We ran r2SCAN+U on manganese orthotellurate (Mn₃TeO₆) (#148) and found that its largest atomic moment is 4.19 μB, its magnetisation is 0.00 T and its lead of parallel spins over the best other order is -15 meV per magnetic atom.
When Fe₆AlGe (#123) is calculated with r²SCAN, the largest atomic moment is 2.59 μB and the magnetisation is 1.46 T.
When Y₂CoC (#63) is calculated with r²SCAN (remark: the magnetic order is undecided), the largest atomic moment is 1.59 μB, the magnetisation is 0.00 T, the size of the spin polarisation at Fermi level is 0.00 % and the lead of parallel spins over the best other order is -3 meV per magnetic atom.
We ran r2SCAN+rVV10 on Ce₂CdSb₄ (#115) and found that its largest atomic moment is 0.93 μB, its magnetisation is 0.00 T, its size of the spin polarisation at Fermi level is 0.00 % and its lead of parallel spins over the best other order is -7 meV per magnetic atom.
When Ba₃ThRu₂O₉ (#15) is calculated with r²SCAN, the largest atomic moment is 0.76 μB, the magnetisation is 0.00 T and the lead of parallel spins over the best other order is -4 meV per magnetic atom.
We ran r²SCAN on Co₂Cu₃ (#166) and found that its largest atomic moment is 1.94 μB, its magnetisation is 0.00 T, its size of the spin polarisation at Fermi level is 0.00 % and its lead of parallel spins over the best other order is -13 meV per magnetic atom.
We ran r²SCAN on EuPd₂Al (#62) (remark: the magnetic order is undecided) and found that its largest atomic moment is 6.73 μB, its magnetisation is 1.05 T, its size of the spin polarisation at Fermi level is 38 % and its lead of parallel spins over the best other order is 2 meV per magnetic atom.
We ran r²SCAN on Hf₅IrAl₂ (#140) (remark: the magnetic order is undecided) and found that its largest atomic moment is 0.11 μB, its magnetisation is 0.08 T, its size of the spin polarisation at Fermi level is 1 % and its lead of parallel spins over the best other order is 3 meV per magnetic atom.
When In3CrO6 (R-3) is calculated with r²SCAN (remark: the magnetic order is undecided), the largest atomic moment is 2.45 μB, the magnetisation is 0.00 T and the lead of parallel spins over the best other order is -2 meV per magnetic atom.
When PaMnSi₂ (#63) is calculated with r²SCAN, the largest atomic moment is 2.88 μB, the magnetisation is 0.00 T, the size of the spin polarisation at Fermi level is 0.00 % and the lead of parallel spins over the best other order is -30 meV per magnetic atom.
We ran r2SCAN+U+rVV10 on vanadium monoxide (VO) (#59) and found that its largest atomic moment is 2.15 μB, its magnetisation is 0.00 T and its lead of parallel spins over the best other order is -347 meV per magnetic atom.
When Ca₆Cd₂O (#12) is calculated with r2SCAN+rVV10 (remark: the magnetic order is undecided), the largest atomic moment is 0.02 μB, the magnetisation is 0.04 T and the size of the spin polarisation at Fermi level is 2 %.
We ran r²SCAN on NiPt₂Zn (#123) and found that its largest atomic moment is 0.90 μB, its magnetisation is 0.26 T, its size of the spin polarisation at Fermi level is 38 % and its lead of parallel spins over the best other order is 6 meV per magnetic atom.
When Be₃₅NiSe₃₆ (#1) is calculated with r²SCAN, the largest atomic moment is 1.39 μB, the magnetisation is 0.00 T and the lead of parallel spins over the best other order is -4 meV per magnetic atom.
When Ti2VO4 (Fdd2) is calculated with r2SCAN+U+rVV10, the largest atomic moment is 1.99 μB and the magnetisation is 0.16 T.
We ran r²SCAN on Sr₃Fe₂O₅ (#71) and found that its largest atomic moment is 3.30 μB, its magnetisation is 0.00 T and its lead of parallel spins over the best other order is -121 meV per magnetic atom. In the lab, Sr3Fe2O5 (Immm) shows an ordered moment of 2.76 μB (for Fe, at 1.4 K, by neutron diffraction, on a powder).